Simulation summary

tetragonal SnCdBeO4 in P-42_1m, #113
functional: r2SCAN meta-GGA
electron band mass: 0.19 m0

tetragonal Ga2S2Te in I4_1md, #109, -1% isotropic strain within the (110) plane
functional: DFT (PBEsol)
volume per atom: 24.8 Å^3/atom

rhombohedral Mo3Si4C7 in R3m, #160, under an applied pressure of 7.5 GPa
functional: SevenNet-l3i5 (machine-learned potential)
volume per atom: 11.2 Å^3/atom

monoclinic Ti3PbO7 in P2_1/m, #11, +3% [010] uniaxial strain, lateral dimensions fixed
functional: GFN1-xTB (tight binding)
calculated E_gap: 1.54 eV

orthorhombic Ca3SiO in Imma, #74, -2% [100] uniaxial strain
functional: DFT (PBEsol)
volume per atom: 20.1 Å^3/atom
experiment: unstrained Ca3SiO (Pnma): volume = 20.98 Å³/atom (diffraction)

trigonal K2CsI3 in P-3m1, #164
functional: AM05
calculated E_gap: 3.89 eV

rhombohedral Hf3WS4Se4 in R3m, #160
functional: SevenNet-l3i5 (machine-learned potential)
volume per atom: 23.6 Å^3/atom

rhombohedral C4Cl3CoO4Si in R3, #146
functional: rev-vdW-DF2
volume per atom: 19.0 Å^3/atom

monoclinic Cu2SiS3 in Cc, at 2.5 GPa
functional: DFT (PBEsol)
orientationally averaged effective hole mass (harmonic average): 0.539 m0

rhombohedral nickel titanium oxide in R32, #155, ordering with R32 symmetry, 75% of pairs unlike
functional: mTASK
maximum site-projected spin moment: 1.712 μB
experiment: NiTiO3 (R-3): ordered moment = 2.25 μB (powder, for Ni, neutron diffraction)

Fe3As in Pm-3m
functional: DFT (PBEsol)
DOS near E_F (about ±0.2 eV): 1.469 states/eV per atom
mean carrier speed at the Fermi energy: 2.063 10⁵ m/s
spin polarisation near the Fermi level: -28.00 %
modulus of rigidity (Hill average): 18.81 GPa
VRH-averaged elastic modulus E: 50.86 GPa
second-order elastic constant C11: 63.92 GPa

chalcopyrite copper aluminium diselenide in I-42d, #122, (100) biaxial strain, ε_∥ = +3%, ε_⊥ = 0
functional: HSE06 hybrid DFT
calculated E_g (direct): 2.051 eV
orientationally averaged effective hole mass (harmonic average): 0.500 m0
strain energy per atom: 16.03 meV/atom
mean in-plane normal stress in the tension-positive convention: 3.792 GPa
experiment: unstrained CuAlSe2 (I-42d): band gap = 2.7 eV

tetragonal In3AuAg12 in P4/mmm, #123
functional: SevenNet-l3i5 (machine-learned potential)
modulus of rigidity (Hill average): 10.72 GPa
VRH-averaged elastic modulus E: 30.83 GPa
second-order elastic constant C11: 97.33 GPa
second-order elastic constant C12: 74.52 GPa
second-order elastic constant C13: 76.18 GPa
second-order elastic constant C33: 97.71 GPa

orthorhombic Sn3Pd2Ni6Sb in Pmm2, #25
functional: SevenNet-l3i5 (machine-learned potential)
volume per atom: 16.4 Å^3/atom

tetragonal Pt4Cu3Co in P4/mmm, #123
functional: MACE-MPA-0 (machine-learned potential)
modulus of rigidity (Hill average): 75.61 GPa
VRH-averaged elastic modulus E: 200.4 GPa
second-order elastic constant C11: 328.7 GPa
second-order elastic constant C12: 92.41 GPa
second-order elastic constant C13: 161.1 GPa
second-order elastic constant C33: 235.2 GPa

tetragonal Pd8Zr in I4/mmm, #139
functional: DFT (PBEsol)
volume per atom: 15.0 Å^3/atom

rhombohedral CdAu6 in R-3, #148, under an applied pressure of 5 GPa
functional: r2SCAN meta-GGA
volume per atom: 17.4 Å^3/atom

orthorhombic Al2CuPd6 in Fmmm, #69
functional: MACE-MPA-0 (machine-learned potential)
minimum optical phonon frequency ω_min at the Γ point (imaginary modes negative): 87.51 1/cm

hexagonal GaPdGd in P-62m, #189
functional: DFT (PBEsol)
magnetic moment: 2.37 Bohr magnetons per atom

ScPt2Ge in Cmcm
functional: r2SCAN meta-GGA
enthalpy of formation: -1.05 eV per atom

CrTaN2 in Cm
functional: vdW-DF-cx
magnetic moment: 0.00 Bohr magnetons per atom

orthorhombic Al10Cu2PtAg3 in Amm2, #38
functional: PET-MAD-S 1.6 (machine-learned potential)
volume per atom: 15.2 Å^3/atom

PuCoC2 in Amm2, +2.25% biaxial strain in the (001) plane, other dimensions held
functional: DFT-LDA
magnetic moment: 1.18 Bohr magnetons per atom

cubic tungsten in Pm-3n, #223
functional: r2SCAN meta-GGA
Hill-averaged Poisson ratio: 0.301
polycrystalline longitudinal sound velocity: 5.184 km/s
S-wave velocity of the polycrystalline material: 2.764 km/s
Debye temperature from elastic constants: 363.9 K
experiment: W (Im-3m): Debye temperature = 405 K (calorimetric, from specific heat at very low temperatures); W (Pm-3n): longitudinal speed of sound = 4.907 km/s (film, picosecond ultrasonics); W (bcc, Im-3m): Poisson's ratio = 0.28, transverse speed of sound = 2870 m/s